Calculated properties

With SCAN, we obtain for K3Cl2Br (Immm, No. 71) a calculated energy band gap of 5.2 eV.
With LDA, we obtain for SrNi2Ge2 (I4/mmm) a cell volume per atom of 17 Å3/atom.
In the lab, SrZn2Sb2 (P-3m1) at ambient pressure shows a volume of 27.06 Å³/atom (diffraction). With RPBE+SOC, we obtain for SrZn2Sb2 (P-3m1, No. 164) (at 8 GPa) a cell volume per atom of 25 Å3/atom.
Calculations on SnSi6C7 (R3m) (at 4 GPa) with PBE yield a cell parameter a of 3.144 angstrom, a cell length c of 54.27 angstrom, a crystallographic density D_x of 3.981 g/cm3, an average nearest-neighbor distance of 1.894 angstrom, a smallest first-neighbour distance of tin of 2.046 angstrom and a first-shell Sn bond distance (max.) of 2.194 angstrom.